compound	symmetry	system	method	remark	result	experimental value
cubic BaZrO3	-	biaxial ε_∥ = +0.8%, (110) plane	PBE	without LO-TO splitting	maximum zone-center phonon frequency (no LO-TO splitting) 466 cm-1	unstrained BaZrO3 (cubic perovskite, Pm-3m): highest zone-centre phonon 516 cm⁻¹ (single crystal, infrared reflectivity with Kramers-Kronig analysis)
CsRbBi2F8	P2/m	-	WC	-	ΔH_f -2.76 eV/atom	-
ZrSnGe2O8	Cmmm, #65	-	SCAN	-	direction-averaged hole mass m_h (harmonic mean) 1.565 mₑ	-
Au6GaAlH12	R-3m, #166	-	rev-vdW-DF2	-	atomic volume 14.1 Å^3/atom	-
Hf2GeO6	I4/mmm, #139	-	SevenNet-0 (machine-learned potential)	-	ΔH_f -2.66 eV/atom	-
Ti6GaPb	P-6m2, #187	-	PBE	doubtful	average DOS within approximately ±0.2 eV of the Fermi level 0.875 states/eV per atom	-
CuAlCl4	P2/m	-1.2% uniaxial strain along [100]	r2SCAN	-	effective mass of electrons 0.48 mₑ	-
ordered Sn0.1Si0.4Ge0.5	Cm, #8	-	LDA	-	calculated band-gap energy 0.31 eV	-
GaAlSb2	P3m1	-	LDA	-	compression modulus 56 GPa	-
PbCd5S2Se4	Cm, #8	+0.75% uniaxial deformation along [010]	PBEsol	-	effective mass of electrons 0.20 mₑ	-
WS2	P6_3/mmc, #194	biaxial ε_∥ = -2.4%, (0001) plane	optB86b-vdW	-	calculated lowest direct bandgap 2.173 eV	unstrained WS2 (P63/mmc): smallest direct gap 1.98 eV (300 K, A exciton transition energy, exciton binding not added)
TiGe3O8	C2/m, #12	biaxial ε_∥ = +1%, (010) plane	PBE	-	direction-averaged hole mass m_h (harmonic mean) 1.487 mₑ	-
Hf3ZrNb2N6	P3m1	+2.4% biaxial strain in the (0001) plane	r2SCAN	-	calculated band-gap energy 0.00 eV	-
SrNbSbS6	P312, #149	-1.5% uniaxial deformation along [0001]	LDA	doubtful	average DOS within approximately ±0.2 eV of the Fermi level 0.118 states/eV per atom	-
Ti2WMoSi4	Pm	-	PET-MAD-S 1.6 (machine-learned potential)	doubtful: it relaxed to a cell whose proportions differ from the given one's by over 8%	ΔH_f -0.48 eV/atom	-
cubic Cs3Sb	Fm-3m, #225	-	PBE	-	effective mass of electrons 0.17 mₑ	-
defect chalcopyrite ZnGa2Se4	-	biaxial ε_∥ = +2%, (001) plane	HSE06@PBE	-	calculated lowest direct bandgap 2.112 eV	unstrained ZnGa2Se4 (defect chalcopyrite, I-4): band gap 2.2 eV (298 K, approximate)
rock-salt CdS	Fm-3m	-	HSE06	-	calculated band-gap energy 1.25 eV	CdS (P63mc): band gap 2.42 eV (bulk)
ZnGeN2	P3m1, #156	keeping the ZnSiN2 lattice	HSE06	-	calculated lowest direct bandgap 1.014 eV	unstrained ZnGeN2 (orthorhombic, Pna21): band gap 3.3 eV
Li2CoNiO4	I-4m2, #119	-	PBE	doubtful	largest atomic spin magnetic moment 0.604 Bohr magnetons	-
CaZn2N2	P-3m1	on the lattice of SrZn2N2	HSE06+D3(BJ)	-	calculated band-gap energy 1.25 eV	unstrained CaZn2N2 (crystalline CaZn2N2, P-3m1): band gap 1.9 eV (powder, 300 K, optical absorption)
Cd2AsPTe6	Cm, #8	keeping the Cd2SbPTe6 lattice	PBE+D3(BJ)	-	average DOS within approximately ±0.2 eV of the Fermi level 0.305 states/eV per atom	-
Pb2HfTiO6	R3m, #160	-	BLYP	-	lowest optical-branch frequency at the BZ center (negative for an imaginary mode) -46.76 cm-1; average high-frequency dielectric constant 6.325	-
YLuAl2O6	P-3m1, #164	P = 20 GPa	PBEsol	-	ΔV/V_0 -8.345 %	-